{"formula": "α-SnSe", "sg": "Pnma", "xc": "r2SCAN meta-GGA", "formation energy [eV/atom]": -0.46, "experiment": "formation enthalpy -94.1 kJ/mol (298 K)"}
{"formula": "CsCl-type CsI", "sg": "Pm3̄m, no. 221", "xc": "PET-OMAD, harmonic, on a structure that the potential relaxed and DFT didn't", "remark": "without LO-TO splitting", "maximum zone-center phonon frequency (no LO-TO splitting) [1/cm]": 54, "experiment": "highest zone-centre phonon 63.71 cm⁻¹ (measured phonon dispersion)"}
{"formula": "ThS", "sg": "Fm3̄m, no. 225", "xc": "r2SCAN meta-GGA", "crystal cohesive energy [eV/atom]": 6.49, "experiment": "cohesive energy 6.55 eV per atom (heat of atomization)"}
{"formula": "zircon-type LuPO₄", "xc": "HSE06 hybrid DFT", "bulk elastic modulus [GPa]": 153, "experiment": "bulk modulus 184 GPa (powder, high-pressure X-ray diffraction)"}
{"formula": "B2 ZrIr", "xc": "BEEF-vdW", "formation energy [eV/atom]": -0.80}
{"formula": "orthorhombic perovskite TmFeO₃", "case": "after r2SCAN+U structural relaxation", "xc": "HSE06 hybrid DFT", "remark": "on the structure from r²SCAN+U, of the electrons alone, at long wavelengths", "index of refraction": 2.22, "birefringence Δn": 0.0598}
{"formula": "Ba₂B₆O₉(OH)₄", "sg": "P2₁, no. 4", "xc": "DFT (PBEsol)", "unit-cell parameter a [Å]": 6.784, "b [Å]": 8.698, "unit cell dimension c [Å]": 8.435, "β [degrees]": 100.87}
{"formula": "Fe₂BP₃O₁₂", "sg": "P6₃/m, no. 176", "case": "after r2SCAN+U structural relaxation", "xc": "GLLB-SC", "computed lowest direct bandgap [eV]": 5.68}
{"formula": "Pb₂(VO)₃(SeO₃)₅", "sg": "Pnma, no. 62", "xc": "r²SCAN+U", "remark": "in its own antiferromagnetic order", "net spin moment [μ_B/atom]": 0.00}
{"formula": "Nb₃Se₅Cl₇", "sg": "P2₁/m, no. 11", "xc": "revPBE+D3", "atomic volume [A^3/atom]": 23.5, "experiment": "volume 24.81 Å³/atom (diffraction)"}
{"formula": "TlAsSe₂", "sg": "P2₁/c, no. 14", "case": "structure relaxed with r2SCAN+rVV10", "xc": "PBE0", "remark": "it relaxed far from the starting structure", "computed lowest direct bandgap [eV]": 2.06}
{"formula": "double perovskite Ba2MgWO6", "sg": "Fm-3m", "case": "on the r2SCAN structure", "xc": "an optimally tuned hybrid with spin-orbit coupling", "computed band gap [eV]": 4.90}
{"formula": "Cr₂AlC MAX phase", "sg": "P6₃/mmc, no. 194", "xc": "BEEF-vdW", "bulk elastic modulus [GPa]": 172, "experiment": "bulk modulus 138 GPa (sound velocities)"}
{"formula": "alpha-KHF₂", "sg": "I4/mcm, no. 140", "xc": "BLYP", "formation energy [eV/atom]": -2.30, "experiment": "formation enthalpy -920.1 kJ/mol, or -2.384 eV/atom (tetragonal, 298 K)"}
{"formula": "tetragonal Mo₅Si₃", "sg": "I4/mcm, no. 140", "xc": "B3LYP", "unit-cell parameter a [Å]": 9.704, "unit cell dimension c [Å]": 4.938, "experiment": "a = 9.642, c = 4.909 Å"}
{"formula": "RbPb₂Cl₅", "sg": "P2₁/c, no. 14", "case": "structure relaxed with r2SCAN+rVV10", "xc": "HSE06 with spin-orbit coupling", "computed band gap [eV]": 3.98, "experiment": "band gap 4.83 eV (monoclinic)"}
{"formula": "cubic Laves phase LaAl₂", "xc": "B3LYP", "formation energy [eV/atom]": -0.58, "experiment": "formation enthalpy -36.1 kcal/mol (298 K)"}
{"formula": "η-TiNi₃", "xc": "vdW-DF3-opt2", "c33 [GPa]": 379, "c44 [GPa]": 88.2, "c66 [GPa]": 106}
{"formula": "hexagonal Ce₂O₃", "case": "after r2SCAN+U structural relaxation", "xc": "G0W0 from HSE06", "computed band gap [eV]": 2.56, "experiment": "band gap 2.4 eV"}
{"formula": "rhodochrosite (MnCO3)", "sg": "R-3c", "xc": "HSEsol", "c33 [GPa]": 130, "c44 [GPa]": 44.7, "c66 [GPa]": 64.8, "experiment": "C33 133 GPa (Brillouin scattering), C44 44.5 GPa (Brillouin scattering), C66 66 GPa (Brillouin scattering)"}
{"formula": "Heusler Ni2TiGa", "sg": "Fm-3m", "xc": "DFT (PBE)", "atomic volume [A^3/atom]": 12.8, "experiment": "volume 12.71 Å³/atom (diffraction)"}
{"formula": "zinc-blende CdS", "sg": "F-43m", "xc": "MS2", "c33 [GPa]": 72.6, "c44 [GPa]": 25.5, "c66 [GPa]": 25.5}
{"formula": "GdIn3", "sg": "Pm-3m", "xc": "AM05", "remark": "in its own antiferromagnetic order", "net spin moment [μ_B/atom]": 0.00}
{"formula": "Mo", "xc": "AM05", "bulk elastic modulus [GPa]": 284, "experiment": "bulk modulus 259.77 GPa (cubic, 298 K)"}